| Crystal | Space group | System | observed | Functional | Volume [Å³ per atom] |
|---|---|---|---|---|---|
| Cu4PtAl5 | No. 123 | - | - | PBEsol | 13.2 |
| La2Ni3Ge | No. 187 | +0.5% biaxial strain in the (0001) plane | - | HISS+SOC | 20.2 |
| Cu2Bi2O2SSe | P4mm | +1.2% uniaxial strain along [001] | - | MACE-MPA-0+D3(BJ) (machine-learned potential) | 16.4 |
| Ti2NbIn | No. 123 | - | - | SOGGA11 | 19.1 |
| ordered In0.4Al0.6As0.2P0.8 | No. 160 | - | - | HISS | 22.7 |
| Ti2N | No. 166 | at 8 GPa | Ti2N (I41/amd) at ambient pressure: volume = 12.58 Å³/atom (diffraction) | PBEsol | 11.7 |
| ScZn3GaSe6 | No. 160 | - | - | BEEF-vdW | 24.9 |
| GaAlTeS2 | No. 36 | - | - | r2SCAN+D3(BJ) | 22.8 |
| WTaNbMo3 | Cmm2 | - | - | PET-MAD-S 1.6 (machine-learned potential) | 16.5 |
| YMgPd6 | No. 123 | - | - | r2SCAN | 16.2 |
| TiNbSe4 | No. 10 | +1% biaxial strain in the (001) plane | - | rVV10 | 22.9 |
| Pb4CdS3Se2 | No. 160 | - | - | MACE-MPA-0 (machine-learned potential) | 27.0 |